At the DFT-HSE06 level, La2Se3 (space group R-3c) shows a theoretical bandgap of 3.13 eV. Measurements on La2Se3 (I-43d) find a band gap of 2.3 eV.

At the PET-OMat-S (machine-learned potential) level, AsCu3S4 (space group P-43m) shows a lowest optical phonon frequency at Γ (imaginary shown as negative) of 77.91 cm^-1.

At the DFT-r2SCAN level, HfO6SnSr2 (space group C2/m) shows an atomic volume of 13.5 Å3/atom.

At the DFT (LDA) level, Al6CuPtRu4 (space group C2/m) (remark: doubtful: it includes the strain energy of another functional's geometry) shows a formation enthalpy of -0.76 eV per atom.

According to optB88-vdW, Sb2YZr (space group R-3m) has a formation enthalpy of -0.90 eV per atom.

According to DFT-HSE06, rock-salt ZrC (space group Fm-3m) has an atomic volume of 12.9 Å3/atom. In experiments on ZrC (Fm-3m), the volume is 12.98 Å³/atom (298 K, diffraction).

At the DFT-HSE06 level, InGa2AlAs4 (space group R3m) (on the lattice of InGa2AlP4) shows a theoretical bandgap of 1.58 eV.

According to DFT-HSE06, Ge3La2Rh4Zn (space group P-4m2) has an atomic volume of 18.4 Å3/atom.